As measured, SrWO4 (I41/a) has a highest zone-centre phonon of 921 cm⁻¹ (room-temperature Raman scattering). With DFT-PBEsol, we obtain for monoclinic strontium tungsten oxide (No. 13) (remark: without LO-TO splitting) a top zone-centre optical mode of 884 cm⁻¹.
With GFN1-xTB (tight binding), we obtain for SnSiGe2 (Fmm2) (+1.5% biaxial strain in the (010) plane) an E(ε) − E(0) of 2.966 meV atom⁻¹ and an average in-plane stress (σxx + σyy)/2 (tensile > 0) of 1.114 GPa.
Calculations on monoclinic PtNb₅ (No. 12) with DFT-PBEsol yield a formation energy of -0.25 eV per atom.
With DFT-PBEsol, we obtain for tetragonal Ga₄PAs₃ (No. 115) (remark: without LO-TO splitting) a top zone-centre optical mode of 349 cm⁻¹.
With AM05, we obtain for AgNaCdSiS4 (I-4) (remark: doubtful: it includes the strain energy of another functional's geometry) a formation energy of -0.61 eV per atom.
Calculations on Na4Zr2Se3S3 (Cm) with DFT-PBEsol (remark: doubtful) yield a CBM effective mass of 0.86 m₀.
With SCAN, we obtain for tetragonal ScRbO₂ (No. 122) a calculated band-gap energy of 4.05 eV.
Calculations on trigonal BeSrSbH (No. 156) (under uniaxial strain of -1.5% in the [0001] direction) with SOGGA11 yield an E(ε) − E(0) of 0.988 meV atom⁻¹ and a uniaxial stress (tension positive) of -0.960 GPa.
Calculations on BaCaV2Ni2Sb4 (C222) with vdW-DF (remark: doubtful: it includes the strain energy of another functional's geometry) yield a formation energy of -0.32 eV per atom.
Calculations on Al2S3 (P3m1) with HSE06+BSE yield a binding energy E_bind of the lowest momentum-direct exciton of 0.335 eV and a real part of the complex refractive index at 589 nm with excitonic effects of 2.500.
With TASK, we obtain for pyroxene-type GaBiO₃ (under uniaxial strain of +2.4% in the [001] direction) a calculated band-gap energy of 3.38 eV.
With HISS, we obtain for V3Zn6Al2Ga (C2/m) a calculated band-gap energy of 0.00 eV.
Calculations on AgPt5 (C2/m) with HSE03 yield a V/N of 15.5 A^3/atom.
In the lab, unstrained GaN (P63mc) shows a volume of 11.52 Å³/atom (diffraction). Calculations on wurtzite gallium mononitride ((11-20)-plane biaxial strain: +3%) with BEEF-vdW yield a V/N of 12.4 A^3/atom.
With DFT-PBEsol, we obtain for tetragonal Zn₂RhSc₃ (No. 123) a V/N of 17.4 A^3/atom.
Calculations on ZnN6 (P21/c) with HLE16 yield a calculated direct gap Eg,dir of 4.174 eV.
With PET-OMat-S (machine-learned potential), we obtain for trigonal AlInSb₂ (No. 156) ((0001)-plane biaxial strain: -2.25%) an average lattice thermal conductivity at 300 K of 9.739 W m-1 K-1, a κ_lat ⊥ c at 300 K of 10.14 W m-1 K-1, a κL along the c axis at 300 K of 8.942 W m-1 K-1 and an orientation-averaged phonon thermal conductivity at 300 K for isotopically pure material of 9.800 W m-1 K-1.
With DFT-PBEsol, we obtain for tetragonal Cd₄MgO₅ (No. 82) ([001] axis strained by -2.25%, remaining dimensions unchanged) a lowest optical phonon frequency at Γ (imaginary shown as negative) of 74.00 cm⁻¹.
With DFT-HSE06, we obtain for Ca2Ni3Au (R-3m) a bulk modulus of 93 GPa.
Calculations on CsGaSe2 (C2) with DFT-r2SCAN yield a lowest optical phonon frequency at Γ (imaginary shown as negative) of 21.14 cm⁻¹, an average high-frequency dielectric constant of 3.608 and a mean long-wavelength refractive index of 1.899.
Calculations on tetragonal Ag₅Rh (No. 123) with DFT-PBEsol yield a formation energy of 0.12 eV per atom.
In experiments on SiC (phase not stated), the static permittivity is 9.72 (single crystal, infrared Lorentz oscillator parameter). Calculations on 8H-SiC (P63mc) with DFT-PBEsol yield a static k value of 10.6.
With MACE-MPA-0 (machine-learned potential), we obtain for orthorhombic Ag₂Au₂PtPdY₂ (No. 21) (remark: doubtful: it relaxed to a cell whose proportions differ from the given one's by over 8%) a V/N of 19.5 A^3/atom.
With DFT (LDA), we obtain for monoclinic Ga₄AsP₃ (No. 8) (remark: doubtful: it includes the strain energy of another functional's geometry) a ΔE_mix vs. P63mc GaAs and P63mc GaP of 6.374 meV atom⁻¹.